Computed values

[GW (G₀W₀@HSE06)] CaClI [C2/m], -3% uniaxial strain along [001]: calculated band-gap energy = 6.87 eV
[vdW-DF] BaSr3Mg2Sb2As2 [Cm]: electron effective mass m* = 0.15 m_0
[MACE-MPA-0 (machine-learned potential)] BaRuN [P4_2/mmc]: incompressibility = 61 GPa
[LDA] Cu2Sc2STe3 [C2], (100) plane strained biaxially by +1%: cell volume per atom = 22.1 Å³ per atom
[r2SCAN] ThO2 [Fm-3m], pressurized to 9 GPa: calculated band-gap energy = 4.97 eV; vs experiment: ThO2 (fluorite (cubic), Fm-3m) at ambient pressure: band gap = 5.4 eV (single crystal, spectroscopic ellipsometry)
[r2SCAN] Nb2V3Al [R-3m], (11-20) plane strained biaxially by +1.2%: ε_⊥ (normal to the (11-20) plane) = -1.283 %
[HSE06] Ga3B4P7 [I-4m2], at 6 GPa: lowest q = 0 optical phonon frequency ν_opt (minus sign if imaginary) = 85.67 cm^-1
[r2SCAN] In2Sc3N5 [C2/m] (remark: without LO-TO splitting): ω_max(Γ) = 598 cm^-1
[LDA] AlSiTe3 [C2/m], (001) plane strained biaxially by +1.5%: strain energy = 4.838 meV per atom, average in-plane stress (tensile positive) = 1.788 GPa
[mBEEF] BaLaCoS4 [I4mm]: formation energy = -1.62 eV atom⁻¹
[r2SCAN] AgAlSeTe [I2_12_12_1]: incompressibility = 51 GPa
[HSE06] MgCdSe2 [P21/m]: calculated minimum direct band gap = 1.796 eV